DFT results

Cd2Mn2PAs in P4mm, No. 99 by PBE -> density 6.857 g/cm³, mean distance to the nearest neighbour 2.537 Å, lattice constant a 4.141 Å, lattice constant c 6.223 Å, mean distance from the Cd site to its 13 nearest neighbours 3.139 Å
cubic double perovskite Sr2MnWO6 by r²SCAN -> largest spin moment on one atom 4.448 μB [expt.: Sr2MnWO6 (P21/c): ordered moment = 4.54 μB (for Mn, 2.4 K, neutron powder diffraction)]
InGaAlSb3 in P3m1, No. 156 by PBE -> volume 32.5 Å³ per atom
InZnSiN3 in Cc, -1.2% biaxial strain in the (001) plane by MACE-MPA-0 (machine-learned potential) -> energy relative to the unstrained cell 3.673 meV/atom, mean in-plane stress, positive in tension -4.127 GPa
SrSnF4 in P21, No. 4 by HSEsol -> theoretical band gap 4.70 eV
orthorhombic ZnSiN2 in Pna21 by r²SCAN -> lattice constant a 5.237 Å, lattice constant b 6.257 Å, lattice constant c 5.025 Å, density 4.900 g/cm³, mean distance to the nearest neighbour 1.813 Å, shortest distance from Si to its first shell of neighbours 1.735 Å [expt.: a = 5.246, b = 6.28, c = 5.022 Å (powder XRD, on the paper's own axes)]
potassium fluorotitanate (K2TiF6) in P-3m1, No. 164 by PBEsol -> volume 14.4 Å³ per atom [expt.: volume = 14.63 Å³/atom (diffraction)]
niggliite (PtSn) by PBEsol -> lowest optical phonon at the zone centre (negative if imaginary) 76.98 cm⁻¹
Li4NbO4 in I4/m by PET-MAD-S 1.6 (machine-learned potential) -> volume 10.6 Å³ per atom
Pd4Se in P-421c, No. 114, +1% biaxial strain in the (001) plane by r²SCAN -> strain normal to the (001) plane -1.325 %
SnSi7 in R3m by r²SCAN -> volume 21.7 Å³ per atom
W2MoO9 in Cmmm, No. 65, at 5 GPa by PBE (remark: doubtful) -> hole mass (harmonic mean over directions) 1.879 m_e